Compound; Symmetry; System; experimental value; Theory; Remark; Result
fluorite ceria; -; -; a = 5.395 Å (CaF2 type); MS2; -; cell parameter a 5.413 Å
strontium nitrate; Pa-3; -; a = 7.81 Å (pyrite-like); r2SCAN0; -; cell parameter a 7.740 Å
rocksalt europium monoxide; -; -; C44 = 54.2 GPa (78 K); DFT-r2SCAN; -; "C33 217 GPa; C44 55.5 GPa; C66 55.5 GPa"
L12-ordered IrMn3; -; -; -; SCAN; -; formation energy from the elements -0.37 eV per atom
Heusler MnCo2Si; Fm-3m; -; ordered moment = 0.75 μB (Heusler, for Co), ordered moment = 3.57 μB (Heusler, for Mn); AM05; -; "spin contribution to the Co magnetic moment 1.07 μB; spin contribution to the Mn magnetic moment 2.83 μB"
CoBaF4; Cmc21; -; -; r2SCAN+U; in its own antiferromagnetic order; net spin moment 0.00 Bohr magnetons per atom
GaCoFe2; F-43m; -; GaCoFe2 (L2_1, Fm-3m): saturation moment per atom = 1.27 μB; DFT-PBE; -; net spin moment 1.32 Bohr magnetons per atom
manganese phosphorus trisulfide; C2/m; at the r2SCAN+rVV10 geometry; band gap = 3.0 eV; CAM-B3LYP; -; computed E_gap 5.87 eV
Mg3Al2Si3O12; Ia-3d; -; bulk modulus = 175 GPa (garnet, adiabatic); RPBE; -; bulk modulus B 145 GPa
Th3P4-type La3Se4; -; -; volume = 26.56 Å³/atom (diffraction); rev-vdW-DF2; -; V/N 26.4 A^3/atom
Lu5Ge3; P63/mcm; -; a = 8.24, c = 6.17 Å (hexagonal); BLYP; -; "cell parameter a 8.372 Å; c-axis lattice parameter 6.344 Å"
rock-salt MnO; Fm-3m; -; volume = 11.02 Å³/atom (diffraction); DFT-HSE06; -; V/N 10.8 A^3/atom